We ran r²SCAN on half-Heusler MgLiSb (space group F4̄3m) and found that its calculated lowest direct bandgap is 2.42 eV.
We ran isotropic Eliashberg theory in r2SCAN on TaH2 (space group Fm-3m) and found that its isotropic Eliashberg Tc is 7.1 K.
When yttrium oxyiodide (space group P4/nmm) is calculated with r2SCAN+D4, the minimum energy spacing between the highest and second-highest valence bands near the band edge is 0.00 eV, the minimum eigenvalue of the hole effective-mass tensor is 0.51 m₀, the largest principal effective mass of holes is 3.67 m₀, the vertical energy spacing from the valence band edge to the next band below is 0.25 eV and the mean in-plane effective mass of holes mh* is 0.51 m₀.
When A15 Mo3Al (space group Pm-3n) is calculated with r²SCAN, the net magnetization is 0.00 μ_B/atom.
We ran r²SCAN on Bi₂BeK₄ (space group R3̄m) and found that its r2SCAN electronic dielectric constant is 4.93.
We ran r²SCAN on ZnIr₂B₂ (space group I4/mmm) and found that its enthalpy of formation is -0.35 eV atom⁻¹.
When lithium metaplumbate (space group C2/c) is calculated with HSE, the enthalpy of formation is -1.42 eV atom⁻¹.
When half-Heusler PdYSb is calculated with r2SCAN+rVV10, harmonic, the ω_max (r2SCAN) is 192 cm⁻¹, the softest unstable phonon frequency calculated with the r2SCAN functional (negative, or 0 if there is none) is 0 cm⁻¹, the frequency of the lowest-lying optic mode at the Brillouin-zone centre (r²SCAN, imaginary taken as negative) is 146 cm⁻¹, the antimony phonon band centre ωav (r2SCAN) is 129 cm⁻¹ and the single-axis r.m.s. atomic displacement √⟨u²⟩ of Sb at T = 298 K (r2SCAN with van der Waals correction) is 0.072 Å.
We ran r²SCAN on half-Heusler AlLiGe and found that its net magnetization is 0.00 μ_B/atom.
We ran r2SCAN+D4 on ScOI (space group C2/m) and found that its minimum energy spacing between the highest and second-highest valence bands near the band edge is 0.01 eV, its minimum eigenvalue of the hole effective-mass tensor is 0.29 m₀, its largest principal effective mass of holes is 39.31 m₀, its vertical energy spacing from the valence band edge to the next band below is 0.04 eV and its mean in-plane effective mass of holes mh* is 0.53 m₀.
We ran PBEsol, at 300 K with vibrations on AlNbRu₂ (space group Fm3̄m) and found that its finite-temperature volume V at 300 K (DFT-PBEsol, vibrations included) is 14.46 A^3/atom. Experimentally, it has a volume of 14.43 Å³/atom (diffraction).
We ran r²SCAN on MgKAs (space group P4/nmm) and found that its V/N is 26.7 A^3/atom.